DFT results

Formula; Symmetry; Case; Functional; Remark; Result; expt.
cubic cadmium peroxide; -; -; PBEsol; -; volume 12.5 Å³/atom; -
BaPbHfZrO6; Pmmm; -1% uniaxial strain along [010]; r2SCAN; doubtful; hole mass (harmonic mean over directions) 0.581 m_e; -
Ca2MgH4Bi2O10; P-1; -; PBEsol; -; mean electron mass 0.51 m_e; -
melilite-type MgSr2Ge2O7; -; -; HSE03; -; computed band gap 5.20 eV; -
cubic barium titanium oxide; -; -; PBE; -; volume 13.1 Å³/atom; volume 12.86 Å³/atom (diffraction)
Pb2HfTiO6; P4/mmm; -; PBE; -; computed band gap 1.69 eV; -
Al2BiLaO6; P4_2/mcm; under 12 GPa; PBEsol; -; volume 10.2 Å³/atom; -
yttrium orthoaluminate; R32; under 4 GPa; MACE-MPA-0 (machine-learned potential); -; volume 11.5 Å³/atom; YAlO3 (P63/mmc) at ambient pressure: volume 12.34 Å³/atom (diffraction)